MgZnHgO3 [P2/m]; DFT-HSE06; maximum phonon frequency at Γ (simulation cell) 706.7 1/cm; enthalpy of mixing ΔH_mix from the R-3m end members Zn2HgO3 and Mg2HgO3 -2.068 meV atom⁻¹
intermetallic MoPt2Cu [Pmmm]; HISS; density of states N(E) averaged over approximately E_F ± 0.2 eV 0.484 states/eV per atom; average v_F 6.603 10⁵ m/s
LaPdCuZn [R3m]; DFT-r2SCAN; density of states N(E) averaged over approximately E_F ± 0.2 eV 0.581 states/eV per atom; average v_F 5.151 10⁵ m/s
Ag2ZnSiO4 [Pc], +1.5% biaxial strain in the (001) plane; DFT-HSE06; lattice parameter a 5.548 angstrom; b-axis length 5.622 angstrom; cell parameter along the c axis 8.755 angstrom; ρ 5.802 g/cm3; mean nearest-neighbor separation 1.856 angstrom; shortest O–neighbor distance in the first coordination shell 1.634 angstrom [expt.: Ag2ZnSiO4 (Pc): a = 5.42 Å (powder X-ray diffraction, on the paper's own axes)]
Nb4Rh [R-3m]; vdW-DF-C09; density of states N(E) averaged over approximately E_F ± 0.2 eV 0.895 states/eV per atom
lanthanum osmium aluminum boride LaOs2Al2B [P4/mmm]; DFT-PBEsol; minimum optical phonon frequency ω_min at the Γ point (imaginary modes negative) 78.36 1/cm; basal-plane ρ_e-ph at room temperature 37.36 μΩ cm; 300 K lattice-scattering resistivity along c 24.70 μΩ cm; λ 0.211; mean free path l_e of conduction electrons at room temperature 9.088 nm
ordered In0.5Al0.5Sn [P4/mmm]; rev-vdW-DF2; V/N 25.1 Å3/atom
InGaPAs [P3m1]; DFT-r2SCAN; stiffness matrix element C33 154.2 GPa; stiffness matrix element C44 31.77 GPa; Poisson's ratio (Hill) 0.263; Vickers hardness predicted by an empirical model 5.903 GPa; speed of sound (longitudinal, polycrystalline) 4.946 km s⁻¹; v_t (polycrystal) 2.804 km s⁻¹
Cd3HgSb4As3P [R3m]; HISS; density of states N(E) averaged over approximately E_F ± 0.4 eV 0.328 states/eV per atom; enthalpy of mixing ΔH_mix from the R3m end members Cd3HgSb4As4 and Cd3HgSb4P4 3.592 meV atom⁻¹
intermetallic Ta2CoAl3 [R-3m], [11-20] axis strained uniaxially by +0.5%; DFT-r2SCAN (remark: without LO-TO splitting); highest optical phonon frequency at Γ 553 1/cm
Au3SF2 [Immm], [100] axis strained uniaxially by +1.6%; rVV10; V/N 17.7 Å3/atom
rhombohedral barium metatitanate; revTPSS; calculated E_g^dir 2.962 eV [expt.: BaTiO3 (tetragonal, P4mm): smallest direct gap 3.13 eV (single crystal, 298 K, from k^2 extrapolation, optical absorption edge)]
yttrium ruthenium rhodium boride YRu2RhB2 [Cmmm]; PET-OMat-S (machine-learned potential); ΔE_f -0.56 eV per atom
cesium tin hydride CsSnH [P21/m]; DFT-PBEsol (remark: doubtful); low-frequency dielectric constant 10.4
barium tin sulfide Ba3SnS4 [Pmm2]; DFT-PBEsol (remark: doubtful); average high-frequency dielectric constant 7.094; orientationally averaged refractive index in the long-wavelength limit 2.663
Cu2GeS2Te [Imm2], ε = +2% along [010], all other strain components zero; DFT-r2SCAN; mean nearest-neighbor separation 2.340 angstrom; shortest Te–neighbor distance in the first coordination shell 2.632 angstrom; d_max from Te to its first coordination shell 2.633 angstrom
CdBeSSe [Cm]; DFT-PBEsol; minimum optical phonon frequency ω_min at the Γ point (imaginary modes negative) 30.97 1/cm; average high-frequency dielectric constant 6.595; orientationally averaged refractive index in the long-wavelength limit 2.568
intermetallic Fe3SnAl2 [P4/mmm]; PBEsol+SOC; magnetization M 0.19 μB per atom
GaAlNAs [P3m1], under an applied pressure of 6 GPa; TM; density of states N(E) averaged over approximately E_F ± 0.2 eV 0.134 states/eV per atom
In4Ga2As3Sb3 [P3m1], +1% uniaxial strain along [1-100]; DFT-PBEsol (remark: without LO-TO splitting); highest optical phonon frequency at Γ 241 1/cm
lead tin sulfide PbSnS2 [Amm2]; DD-r²SCANH; calculated E_g^dir 1.386 eV
Sc2AlIn [Fm-3m], on the lattice of Sc2ZnIn; AM05 (remark: without LO-TO splitting); highest optical phonon frequency at Γ 263 1/cm
MgCu2GeSe4 [I-42m], [001] axis strained uniaxially by +1.5%; PET-OMat-S (machine-learned potential) (remark: without LO-TO splitting); highest optical phonon frequency at Γ 284 1/cm
yttrium indium gallium nitride YInGa2N4 [I-4], -3.6% biaxial strain parallel to (001), zero out-of-plane strain; HLE17; calculated E_g^dir 2.496 eV
magnesium indium selenide (MgIn2Se4) [I-42m]; DFT-r2SCAN; minimum optical phonon frequency ω_min at the Γ point (imaginary modes negative) 65.26 1/cm; average high-frequency dielectric constant 5.950; orientationally averaged refractive index in the long-wavelength limit 2.439
potassium thallium silicide KTlSi [P-6m2]; DFT-r2SCAN; V/N 32.1 Å3/atom
intermetallic Rh5Pb3 [Cmmm]; DFT-r2SCAN (remark: without LO-TO splitting); highest optical phonon frequency at Γ 200 1/cm
gallium zinc germanide GaZn2Ge [R3m], same cell size and shape as GaAl2Ge; TM; density of states N(E) averaged over approximately E_F ± 0.2 eV 0.402 states/eV per atom; average v_F 10.60 10⁵ m/s
intermetallic CuSn4 [Ccce], [010] axis strained uniaxially by -2%; HISS; V/N 23.5 Å3/atom
Mo4SnPN2 [P-6m2]; DFT-PBEsol (remark: without LO-TO splitting); highest optical phonon frequency at Γ 620 1/cm
intermetallic Pt2Cu3Ag3 [Fmmm]; BLYP; V/N 16.1 Å3/atom
intermetallic Al6MoWCo4 [I4/mmm]; DFT-PBEsol; V/N 12.5 Å3/atom